Simulation summary

formula & symmetry & case & method & remark & result & observed \\
\hline
AlPSe$_4$ & I$\bar{4}$ & - & LDA & - & volume 24 Å³/atom & - \\
NiPtTiZn & I$\bar{4}$m2 & - & HISS+SOC & - & computed band gap 0.0 eV & - \\
AgAuNi$_8$ & P2/m & - & LDA & doubtful: it includes the strain energy of another functional's geometry & formation energy 0.2 eV/atom & - \\
Ta$_5$W & P4/mmm & - & r2SCAN+SOC & - & density of states within about 0.2 eV of the Fermi level 1.123 states/eV per atom & - \\
monoclinic arsenic triselenide & P2$_1$/c & -3% axial strain in the [001] direction & rVV10 & - & lowest optical phonon at the zone centre (negative if imaginary) 12.51 cm⁻¹ & - \\
AlCuHf$_2$ & Amm2 & - & r2SCAN+SOC & - & formation energy -0.3 eV/atom & - \\
ordered Ge$_{0.4375}$Sn$_{0.5625}$ & P3m1 & - & N12 & - & computed band gap 0.0 eV & - \\
In$_2$Sb$_4$SnZn & I$\bar{4}$2m & - & PET-OMat-S (machine-learned potential) & - & shear modulus (Hill average) 17.52 GPa; Young's modulus (Hill average) 45.40 GPa; elastic constant C11 50.23 GPa; elastic constant C12 30.14 GPa; elastic constant C13 29.99 GPa; elastic constant C33 52.33 GPa & - \\
Al$_2$BrCuSe$_3$ & Cm & - & LDA & doubtful & hole mass (harmonic mean over directions) 0.803 m_e & - \\
LiGaSeS & I212121 & -1.5% biaxial strain in the (001) plane & HSE06 & - & volume 21 Å³/atom & - \\
niobium nitride (NbN) & Cm & - & PBEsol & - & volume 12 Å³/atom & NbN (Fm-3m): volume 10.50 Å³/atom (diffraction) \\
LaLuS$_2$ & R3m & - & PBEsol & - & resistivity times mean free path, ρλ (in the basal plane) 28.75 10⁻¹⁶ Ω m²; resistivity times mean free path, ρλ (along c) 49.11 10⁻¹⁶ Ω m²; Poisson's ratio (Hill average) 0.258; longitudinal speed of sound in a polycrystal 4.750 km/s; transverse speed of sound in a polycrystal 2.714 km/s; elastic Debye temperature 321.6 K & - \\
AlNb & P2$_1$/m & - & MS-B86bl & - & formation energy -0.3 eV/atom & - \\
CuIrMg$_4$ & I422 & - & HSE06 & without LO-TO splitting & highest zone-center phonon 298 cm-1 & - \\
antiperovskite CCo$_3$Mg & - & - & HSE06 & doubtful: the cells may be in different spin or electronic states, so their differences needn't come from the stated change & density of states within about 0.4 eV of the Fermi level 0.490 states/eV per atom & - \\
Ca2YS3 & P-3m1 & +1.5% uniaxial strain along [0001] & PBEsol & without LO-TO splitting & highest zone-center phonon 305 cm-1 & - \\
AlSn$_2$Y & I4/mmm & keeping the MgYSn$_2$ lattice & r2SCAN+D3(BJ)+SOC & - & computed band gap 0.0 eV & - \\
Al2CO & R-3m & +2.25% biaxial strain in the (10-10) plane, other dimensions held & PBEsol & - & energy relative to the unstrained cell 13.88 meV/atom; mean in-plane stress, positive in tension 9.613 GPa & - \\
CuMoPtW & Pmmm & - & PBEsol & - & bulk modulus 272 GPa & - \\
rutile SnO2 & P42/mnm & -2% biaxial strain in the (110) plane & r2SCAN & without LO-TO splitting & highest zone-center phonon 813 cm-1 & unstrained SnO2 (rutile, P42/mnm): highest zone-centre phonon 776 cm⁻¹ (single crystal, B2g, Raman) \\
Ga$_2$PoS$_4$ & I4/m & - & r2SCAN+rVV10 & - & volume 24 Å³/atom & - \\
Al$_3$Hf$_2$W & R$\bar{3}$m & +3% axial strain in the [0001] direction & HISS & without LO-TO splitting & highest zone-center phonon 503 cm-1 & - \\
AsGa$_4$P$_2$Sb & P3m1 & +1% axial strain in the [1$\bar{1}$00] direction & HSE06 & - & computed smallest direct gap 0.223 eV & - \\
yttrium arsenate (YAsO$_4$) & I4$_1$/a & keeping the ScAsO$_4$ lattice & HSE06 & - & mean distance to the nearest neighbour 1.758 Å; mean distance from the Y site to its 8 nearest neighbours 2.257 Å & - \\
Mg3BAsO3 & P63/mmc & - & r2SCAN & - & formation energy -2.1 eV/atom & - \\
BaCaF$_6$Hg & Imm2 & - & PBEsol & - & elastic Debye temperature 230.8 K & - \\
Ag$_3$As$_2$FrRb$_2$ & R$\bar{3}$m & - & B1WC & - & volume 30 Å³/atom & - \\
O$_5$Sc$_2$Sn & Cmc2$_1$ & - & HSE12 & - & computed smallest direct gap 4.092 eV; hole mass (harmonic mean over directions) 3.220 m_e & - \\
AlCu$_2$GaS$_4$ & I$\bar{4}$ & - & WC & - & formation energy -0.7 eV/atom & - \\
Al$_2$BeN$_4$Si & I$\bar{4}$2m & - & revM11 & - & computed band gap 10.2 eV & - \\
CuIn$_2$O$_4$ & I4/mmm & - & r2SCAN & - & volume 11 Å³/atom & - \\
Al$_3$Cu$_2$Ta$_3$ & P3m1 & - & PBEsol & - & density of states within about 0.2 eV of the Fermi level 0.420 states/eV per atom; shear modulus (Hill average) 55.47 GPa; Young's modulus (Hill average) 146.3 GPa; elastic constant C11 221.6 GPa; elastic constant C12 130.6 GPa; elastic constant C13 58.11 GPa & - \\